Computed values

Ca3TaN3 (space group Cmcm) | GGA-PBEsol (remark: without LO-TO splitting) | highest phonon wavenumber at q = 0 (without LO–TO splitting): 798 cm⁻¹
La4S2TeSeH4 (space group C2/m), +0.75% biaxial strain in the (010) plane | r²SCAN (remark: without LO-TO splitting) | highest phonon wavenumber at q = 0 (without LO–TO splitting): 1044 cm⁻¹
InYTe2 (space group R3m) | r²SCAN (remark: without LO-TO splitting) | highest phonon wavenumber at q = 0 (without LO–TO splitting): 176 cm⁻¹
Y2GeS (space group R-3m) | LDA (remark: without LO-TO splitting) | highest phonon wavenumber at q = 0 (without LO–TO splitting): 269 cm⁻¹
Pb5S4Te (space group R-3m), +2% biaxial strain in the (11-20) plane, other dimensions held | r²SCAN (remark: without LO-TO splitting) | highest phonon wavenumber at q = 0 (without LO–TO splitting): 220 cm⁻¹
BaScSiF (space group P4/nmm) | MACE-MPA-0 (machine-learned potential) (remark: without LO-TO splitting) | highest phonon wavenumber at q = 0 (without LO–TO splitting): 291 cm⁻¹
zircon (ZrSiO4), -1% biaxial strain in the (110) plane | r²SCAN (remark: without LO-TO splitting) | highest phonon wavenumber at q = 0 (without LO–TO splitting): 1028 cm⁻¹; vs measured: unstrained ZrSiO4 (zircon, tetragonal, I41/amd): highest zone-centre phonon 1008 cm⁻¹ (Raman spectroscopy)
AgInGa4S4Se4 (space group P-42m), +1.5% shear strain between [110] and [001] | GGA-PBEsol (remark: without LO-TO splitting) | highest phonon wavenumber at q = 0 (without LO–TO splitting): 337 cm⁻¹
Ga4PAsSb2 (space group Pmm2), +1.5% uniaxial strain along [010], other dimensions held | r²SCAN (remark: without LO-TO splitting) | highest phonon wavenumber at q = 0 (without LO–TO splitting): 322 cm⁻¹
Ruddlesden-Popper Ba4Pb3O10 | MACE-MPA-0 (machine-learned potential) (remark: without LO-TO splitting) | highest phonon wavenumber at q = 0 (without LO–TO splitting): 539 cm⁻¹
SnB2TiO6 (space group R-3) | SevenNet-l3i5 (machine-learned potential) (remark: without LO-TO splitting) | highest phonon wavenumber at q = 0 (without LO–TO splitting): 1150 cm⁻¹
CrMn2Ni (space group Fm-3m), +3.6% biaxial strain in the (001) plane | PET-OMat-S (machine-learned potential) (remark: without LO-TO splitting) | highest phonon wavenumber at q = 0 (without LO–TO splitting): 247 cm⁻¹